hybrid DFT (HSE06) run on CuSi2Ta (No. 129) finished: volume = 13.9 Å³ per atom
DFT (r2SCAN) run on Rh2As (Fm-3m) finished: volume = 15.4 Å³ per atom
hybrid DFT (HSE06) run on CGeSi (No. 164) finished: volume = 14.7 Å³ per atom
PET-MAD-S 1.6 (machine-learned potential) run on GaNbO4 (No. 12) finished: volume = 12.5 Å³ per atom [expt.: GaNbO4 (C2): volume 12.59 Å³/atom (diffraction)]
DFT (PBEsol) run on MgO4S (No. 82) finished: volume = 17.3 Å³ per atom [expt.: MgO4S (Pnma): volume 11.35 Å³/atom (293 K, diffraction)]
rVV10 run on Br2ISc (No. 12) finished: volume = 33.2 Å³ per atom
PET-MAD-S 1.6 (machine-learned potential) run on L12 Pd3Sn (Pm-3m) finished: volume = 16.1 Å³ per atom [expt.: volume 15.71 Å³/atom (diffraction)]
SevenNet-0 (machine-learned potential) run on InO4ScZn (No. 160) finished: volume = 13.1 Å³ per atom
DFT (PBEsol) run on Ga2MgS2Te2 (No. 5) finished: volume = 26.5 Å³ per atom
DFT (LDA) run on O5Ta2 (No. 65), (001) plane strained biaxially by +1% finished: volume = 13.7 Å³ per atom [expt.: unstrained O5Ta2 (Pmmm): volume 12.73 Å³/atom (diffraction)]
CHGNet 0.3.0 (machine-learned potential) run on Al4CN2O (No. 121) finished: volume = 11.2 Å³ per atom
r2SCANh run on TeZn (No. 181) finished: volume = 25.8 Å³ per atom [expt.: TeZn (F-43m): volume 28.22 Å³/atom (diffraction)]